{"compound": "Pr2Ti3O8Cl2", "space_group": "Pbcn, orthorhombic", "method": "r2SCAN meta-GGA", "shear modulus of elasticity [GPa]": 49, "Young's modulus of elasticity [GPa]": 125}
{"compound": "MgGa2GeN4", "space_group": "I-42m, tetragonal", "method": "r2SCAN meta-GGA", "crystal elongation from the Wulff construction": 1, "flatness of the equilibrium crystal habit": 1, "largest {hkl} Wulff area fraction [%]": 63, "surface energy weighted by Wulff facet area fractions [J/m2]": 2.019, "E_f of a 5 nm nanoparticle [eV atom⁻¹]": -0.478, "sphericity (Wulff construction)": 0.91}
{"compound": "Sc5SbSe4", "space_group": "Immm", "method": "r2SCAN+rVV10", "remark": "99% if the elements aren't told apart", "largest {hkl} Wulff area fraction [%]": 68}
{"compound": "RbAu2In5", "space_group": "Immm, orthorhombic", "method": "r2SCAN meta-GGA", "crystallographic density Dx [g/cm³]": 8.35, "decomposition energy (negative if stable) [meV atom⁻¹]": 16, "DOS at EF [per eV per atom]": 0.30}
{"compound": "ordered MgSe0.8S0.2", "space_group": "R-3m, rhombohedral", "method": "G0W0 with spin-orbit coupling", "calculated bandgap [eV]": 3.49}
{"compound": "Hf3BN2", "space_group": "Immm, orthorhombic", "system": "dilute solid solution of palladium", "method": "r2SCAN meta-GGA", "solution energy of Pd [eV]": 1.89, "Pd solution enthalpy at saturation [eV]": 3.10, "lattice volume change per dissolved palladium atom [Å3]": 11.0}
{"compound": "TiTa3O6", "space_group": "R-3, rhombohedral", "method": "r2SCAN+rVV10", "crystallographic density Dx [g/cm³]": 8.85, "decomposition energy (negative if stable) [meV atom⁻¹]": -5, "E_coh [eV atom⁻¹]": 7.52}
{"compound": "La3Ru2Sn3", "space_group": "Cmcm, orthorhombic", "system": "(010) slab", "method": "r2SCAN meta-GGA", "γ_surf [J/m2]": 0.57}
{"compound": "MoSb2O4(TeO3)2", "space_group": "C2/c, monoclinic", "method": "r2SCAN+rVV10", "crystallographic density Dx [g/cm³]": 5.56, "decomposition energy (negative if stable) [meV atom⁻¹]": 41, "E_coh [eV atom⁻¹]": 4.49}
{"compound": "ScGaO3", "space_group": "C2/m", "method": "r2SCAN meta-GGA", "crystallographic density Dx [g/cm³]": 4.58, "decomposition energy (negative if stable) [meV atom⁻¹]": 1, "E_coh [eV atom⁻¹]": 6.02}
{"compound": "Ba3MgIr2O9", "space_group": "P63/mmc", "method": "r2SCAN meta-GGA", "cell volume per atom [Å^3/atom]": 13.8}
{"compound": "SrZrO3", "space_group": "Pnma", "system": "no spin", "method": "r2SCAN meta-GGA", "formation enthalpy [eV atom⁻¹]": -3.59, "measured": "SrZrO3 (orthorhombic perovskite, Pnma): formation enthalpy = -1768 kJ/mol, or -3.664 eV/atom (powder, 298.15 K, emf third-law analysis combined with binary oxide data)"}
{"compound": "MoP2O7", "space_group": "Pa-3, cubic", "method": "r2SCAN+U", "cell volume per atom [Å^3/atom]": 14.2, "measured": "volume = 12.53 Å³/atom (diffraction)"}
{"compound": "MgCd2O3", "space_group": "P-3m1", "method": "HSE06 hybrid DFT", "remark": "or more", "minimum vertical separation between the two lowest conduction bands near the CBM (HSE06) [eV]": 3}
{"compound": "Y2Mn5Co12", "space_group": "R-3m, rhombohedral", "system": "(10-11) slab", "method": "RPBE", "Ead of O using RPBE [eV]": -1.255}
{"compound": "Ba16Co15FeO48", "space_group": "P1", "method": "r2SCAN+U", "remark": "the magnetic order is undecided", "total magnetic moment per atom [μB/atom]": 0.01}
{"compound": "Ba3SbI3", "space_group": "I4132", "method": "HSE06 hybrid DFT", "calculated bandgap [eV]": 1.89}
{"compound": "Ba3MgTaNbO9", "space_group": "P3m1, trigonal", "method": "r2SCAN meta-GGA", "remark": "without LO-TO splitting", "maximum zone-center phonon frequency (no LO-TO splitting) [cm-1]": 802}
{"compound": "gallium(III) telluride", "space_group": "Cc, monoclinic", "method": "HSE06+D3", "total magnetic moment per atom [μB/atom]": 0.00}
{"compound": "Rh2AgZn3", "space_group": "P4/mmm", "method": "r2SCAN+rVV10", "crystallographic density Dx [g/cm³]": 10.22, "decomposition energy (negative if stable) [meV atom⁻¹]": 19, "E_coh [eV atom⁻¹]": 3.66, "DOS at EF [per eV per atom]": 0.23}
{"compound": "Zr2Zn", "space_group": "I4/mmm, tetragonal", "system": "(116) slab", "method": "r2SCAN meta-GGA", "E_vac − EF [eV]": 3.48}
{"compound": "Sb4O5Br2", "space_group": "P21/c, monoclinic", "method": "r2SCAN+rVV10", "total magnetic moment per atom [μB/atom]": 0.00}
{"compound": "hexagonal YGaO3", "space_group": "P63cm, hexagonal", "method": "r2SCAN meta-GGA", "shear modulus of elasticity [GPa]": 80, "Young's modulus of elasticity [GPa]": 208}
{"compound": "BaCu2O2", "space_group": "I41/amd, tetragonal", "method": "r2SCAN meta-GGA", "crystallographic density Dx [g/cm³]": 5.97, "decomposition energy (negative if stable) [meV atom⁻¹]": -4, "E_coh [eV atom⁻¹]": 4.58}
{"compound": "zinc thioaluminate", "space_group": "I-4, tetragonal", "system": "(101) slab", "method": "r2SCAN+rVV10", "remark": "may be polar", "γ_surf [J/m2]": 0.79}
{"compound": "Cu2CdSnTe3Se", "space_group": "Cm, monoclinic", "method": "HSE06 with spin-orbit coupling where it matters, averaged at 300 K, over all directions", "avg. mh* at the HSE06 level [mₑ]": 0.47}
{"compound": "calcite-type gallium borate", "space_group": "R-3c, rhombohedral", "method": "r2SCAN meta-GGA", "cell volume per atom [Å^3/atom]": 8.6, "measured": "volume = 8.53 Å³/atom (100 K, diffraction)"}
{"compound": "double perovskite LiLa2ReO6", "method": "r2SCAN+rVV10", "crystal elongation from the Wulff construction": 1.019, "flatness of the equilibrium crystal habit": 1.05, "largest {hkl} Wulff area fraction [%]": 22, "surface energy weighted by Wulff facet area fractions [J/m2]": 1.18, "E_f of a 5 nm nanoparticle [eV atom⁻¹]": -2.795, "sphericity (Wulff construction)": 0.94}
{"compound": "Ni2Pt3", "space_group": "P-1, triclinic", "system": "interstitial aluminum atom (Al_{i})", "method": "r2SCAN meta-GGA", "change in the cell's net magnetic moment due to a single aluminum interstitial [Bohr magnetons]": -1.55}
{"compound": "L12-ordered Fe3Pt", "system": "neutral iron vacancy (VFe), in the iron-rich limit", "method": "r2SCAN meta-GGA", "E_form [eV]": 1.28}
{"compound": "LaCu3Fe4O12", "space_group": "Im-3", "system": "(211) surface", "method": "r2SCAN meta-GGA", "γ_surf [J/m2]": 1.26}
{"compound": "strontium pyroantimonate weberite", "method": "DD-RSH-CAM with spin-orbit coupling", "calculated bandgap [eV]": 5.03, "measured": "band gap = 4.0 eV (weberite)"}